First-principles data

Q: What does r2SCAN meta-GGA give for PbSi3C4 in #38 (Imm2 site ordering) (remark: doubtful: it includes the strain energy of another functional's geometry)?
A: The energy relative to the Amm2 order is -0.003 meV/atom.

Q: What does rev-vdW-DF2 give for PbSiBiSb in R3m?
A: The density is 7.474 g/cm³, the mean distance to the nearest neighbour is 2.752 Å, the lattice constant a is 3.782 Å, the lattice constant c is 30.46 Å and the mean distance from the Bi site to its first shell of neighbours is 2.737 Å.

Q: What does PET-OMAD-S (machine-learned potential) give for SbGaAl2N4 in #111?
A: The volume is 12.6 Å³/atom.

Task: estimate the GGA-PBEsol result for GaAl6Sb7 in #119 (-0.5% (001) biaxial strain) (remark: doubtful).
Answer: mean electron effective mass 0.15 m_e

Task: estimate the rigid-ion Morse (force field) result for Mg4GeSiO8 in P3m1 (+1.6% uniaxial strain along [0001]).
Answer: energy relative to the unstrained cell 2.427 meV/atom and uniaxial stress, positive in tension 4.404 GPa

Task: estimate the GGA-PBE result for InBNP in #156 (lattice fixed to that of GaBNP).
Answer: bulk modulus 239 GPa

Task: estimate the GGA-PBE result for TaNb2TiN4 in #160.
Answer: density of states within about 0.2 eV of the Fermi level 0.454 states/eV per atom

Task: estimate the GGA-PBE result for TiCoAgAl in #99.
Answer: bulk modulus 128 GPa

Q: What does SevenNet-0+D3(BJ) (machine-learned potential) give for Rb2BaMgP2O8 in P-3m1?
A: The bulk modulus is 75 GPa.

Q: What does GGA-PBE give for Tl2AgTiF6 in #225 (remark: doubtful)?
A: The bulk modulus is 19 GPa.

Task: estimate the GGA-PBE result for SrPb2TeO6 in #225.
Answer: volume 15.7 Å³/atom

Task: estimate the DFT-LDA result for PbSe in F-43m.
Answer: energy relative to the Pm-3m structure 104.0 meV/atom

Task: estimate the GGA-PBE result for cubic perovskite SrNbO3 in Pm-3m.
Answer: bulk modulus 174 GPa

Task: estimate the r2SCAN meta-GGA result for PbF2 in #92.
Answer: volume 17.6 Å³/atom
As measured, PbF2 (Fm-3m) has a volume of 17.38 Å³/atom (diffraction).

Task: estimate the PBE+D3(BJ) result for B4N3P in #166 (remark: doubtful).
Answer: hole mass (harmonic mean over directions) 1.043 m_e

Task: estimate the SevenNet-0 (machine-learned potential) result for In2Ag4Cl5Br in P3m1.
Answer: volume 32.2 Å³/atom